DFT results

TPSS predicts that ordered HfSe1.75Te0.25 (P3m1) (-4.5% (0001) biaxial strain, out-of-plane dimension fixed) has a D(E) averaged from about 0.4 eV below to about 0.4 eV above EF of 0.189 states/eV per atom.
MS0 gives Mn2Au5Si (Pbam) a D(E) averaged from about 0.4 eV below to about 0.4 eV above EF of 0.376 states/eV per atom, a degree of spin polarisation around EF of -23.85 % and a maximum local spin moment of 4.284 μB.
r²SCAN predicts that SrCaMgSi7 (P-4m2) (in the SrCaMgGa7 lattice) (remark: doubtful) has a D(E) averaged from about 0.4 eV below to about 0.4 eV above EF of 0.363 states/eV per atom.
MGGAC predicts that TiIrSi (Pnma) (under uniaxial strain of +1% in the [001] direction, other dimensions fixed) has a D(E) averaged from about 0.4 eV below to about 0.4 eV above EF of 0.605 states/eV per atom.
r²SCAN predicts that MoWCoNi2Si4 (C2) (at p = 8 GPa) has a D(E) averaged from about 0.4 eV below to about 0.4 eV above EF of 0.436 states/eV per atom.
vdW-DF-cx predicts that PdAg2Cu3Sn6 (P3m1) (+2% uniaxial strain along [0001], other dimensions held) has a D(E) averaged from about 0.4 eV below to about 0.4 eV above EF of 0.372 states/eV per atom.
r2SCAN+rVV10 predicts that Zr2NbSn2Se10 (P3m1) has a D(E) averaged from about 0.4 eV below to about 0.4 eV above EF of 0.201 states/eV per atom.
r²SCAN predicts that Ag8In2SnPbSb4 (Cmmm) (remark: doubtful) has a D(E) averaged from about 0.4 eV below to about 0.4 eV above EF of 0.338 states/eV per atom.
LDA gives Ta4NbV3Fe4 (P2/m) a D(E) averaged from about 0.4 eV below to about 0.4 eV above EF of 1.215 states/eV per atom.
PBEsol predicts that dinickel nitride (Ni2N) (Pbcn) has a D(E) averaged from about 0.4 eV below to about 0.4 eV above EF of 0.909 states/eV per atom, a Voigt–Reuss–Hill shear modulus of 35.91 GPa, a VRH-averaged elastic modulus E of 102.6 GPa, a νH of 0.428, a polycrystalline P-wave velocity of 6.030 km/s and a polycrystalline transverse sound velocity of 2.136 km/s.
PBEsol predicts that NbMo2O6 (P42/mnm) (+3% (100) biaxial strain) has a D(E) averaged from about 0.4 eV below to about 0.4 eV above EF of 0.401 states/eV per atom, an E(ε) − E(0) of 14.71 meV per atom and an average of the two in-plane principal stresses (tension taken as positive) of 7.300 GPa.
LDA gives CoNiCl6 (R-3m) (remark: doubtful: the average over energy may be far from the value at the Fermi level itself, and can even change the other way) a D(E) averaged from about 0.4 eV below to about 0.4 eV above EF of 0.701 states/eV per atom.
PBEsol predicts that Hg2Mn6S7Se (P3m1) (remark: not the ground state) has a D(E) averaged from about 0.4 eV below to about 0.4 eV above EF of 0.347 states/eV per atom, a degree of spin polarisation around EF of -54.79 % and a maximum local spin moment of 4.320 μB.
PBEsol predicts that PdSiTe (Pca21) has a D(E) averaged from about 0.4 eV below to about 0.4 eV above EF of 0.204 states/eV per atom, a Voigt–Reuss–Hill shear modulus of 51.64 GPa, a VRH-averaged elastic modulus E of 134.4 GPa, a νH of 0.301, a polycrystalline P-wave velocity of 4.952 km/s and a polycrystalline transverse sound velocity of 2.642 km/s.
r2SCAN+rVV10 predicts that TiSn3SSe7 (Pm) (-2.4% (001) biaxial strain, out-of-plane dimension fixed) has a D(E) averaged from about 0.4 eV below to about 0.4 eV above EF of 0.244 states/eV per atom, an E(ε) − E(0) of 13.30 meV per atom and an average of the two in-plane principal stresses (tension taken as positive) of -3.696 GPa.
PBEsol predicts that Mg2ScPd9 (R-3m) (at p = 16 GPa) has a D(E) averaged from about 0.4 eV below to about 0.4 eV above EF of 0.601 states/eV per atom.
PBEsol predicts that MnV2S2Se2 (C2/m) (spiral order, spins rotating in 120° steps) has a D(E) averaged from about 0.4 eV below to about 0.4 eV above EF of 0.906 states/eV per atom, a maximum local spin moment of 2.247 μB and an energy relative to the ferromagnetically initialized state of 66.09 meV per Mn atom.
TM predicts that SnTaVS6 (P-31c) has a D(E) averaged from about 0.4 eV below to about 0.4 eV above EF of 0.438 states/eV per atom, a degree of spin polarisation around EF of 53.24 % and a maximum local spin moment of 1.305 μB.
vdW-DF-cx gives La4BiSe2S (Fmmm) a D(E) averaged from about 0.4 eV below to about 0.4 eV above EF of 0.568 states/eV per atom.
HSE06 predicts that Hf6PdSn (P3) has a D(E) averaged from about 0.4 eV below to about 0.4 eV above EF of 0.639 states/eV per atom.
GFN1-xTB (tight binding) predicts that Ti2TaMoS8 (Pmm2) (remark: doubtful: it relaxed to a cell whose proportions differ from the given one's by over 8%) has a D(E) averaged from about 0.4 eV below to about 0.4 eV above EF of 0.616 states/eV per atom.
optB88-vdW predicts that SnPt3Se8 (C2/m) has a D(E) averaged from about 0.4 eV below to about 0.4 eV above EF of 0.179 states/eV per atom.
OFR2 predicts that URe2 (Cmcm) has a D(E) averaged from about 0.4 eV below to about 0.4 eV above EF of 1.605 states/eV per atom.
r2SCAN+rVV10 predicts that VSn2PtTe8 (P-3m1) has a D(E) averaged from about 0.4 eV below to about 0.4 eV above EF of 0.516 states/eV per atom, a degree of spin polarisation around EF of 35.05 % and a maximum local spin moment of 2.013 μB.
optB88-vdW predicts that Ni2Cu4Al9 (P-3m1) (at 15 GPa) has a D(E) averaged from about 0.4 eV below to about 0.4 eV above EF of 0.215 states/eV per atom.
PBEsol gives Mg3IrO6 (R-3) (-1% (0001) biaxial strain) a D(E) averaged from about 0.4 eV below to about 0.4 eV above EF of 0.616 states/eV per atom, an E(ε) − E(0) of 1.683 meV per atom and an average of the two in-plane principal stresses (tension taken as positive) of -2.317 GPa.
r²SCAN gives C26H12Br4GaS14 (P21/m) (-0.8% (001) biaxial strain) a D(E) averaged from about 0.4 eV below to about 0.4 eV above EF of 0.052 states/eV per atom.
r²SCAN predicts that SrCaPt6Al4 (P6/mmm) (in the SrCaPt6Ga4 lattice) (remark: doubtful) has a D(E) averaged from about 0.4 eV below to about 0.4 eV above EF of 0.252 states/eV per atom.
PBEsol predicts that U3ReO12 (Im-3m) (+2.25% biaxial strain in the (110) plane, other dimensions held) (remark: doubtful) has a D(E) averaged from about 0.4 eV below to about 0.4 eV above EF of 0.958 states/eV per atom and a degree of spin polarisation around EF of 18.43 %.
PBEsol predicts that uranium diantimonide (USb2) (P4/nmm) (under uniaxial strain of +1.5% in the [110] direction, other dimensions fixed) has a D(E) averaged from about 0.4 eV below to about 0.4 eV above EF of 2.180 states/eV per atom, a maximum local spin moment of 1.798 μB, an E(ε) − E(0) of 3.192 meV per atom and a uniaxial tensile stress (negative in compression) of 2.607 GPa. As measured, unstrained USb2 (P4/nmm) has an ordered moment of 1.88 μB (for U).
rSCAN gives cobaltous sulfide (CoS) (P63/mmc) a D(E) averaged from about 0.4 eV below to about 0.4 eV above EF of 0.963 states/eV per atom.
HSE06 predicts that Sr2Ni2SnSi3 (Cm) (+1.5% strain applied along the [100] axis) has a D(E) averaged from about 0.4 eV below to about 0.4 eV above EF of 0.324 states/eV per atom, an E(ε) − E(0) of 1.558 meV per atom and a uniaxial tensile stress (negative in compression) of 1.653 GPa.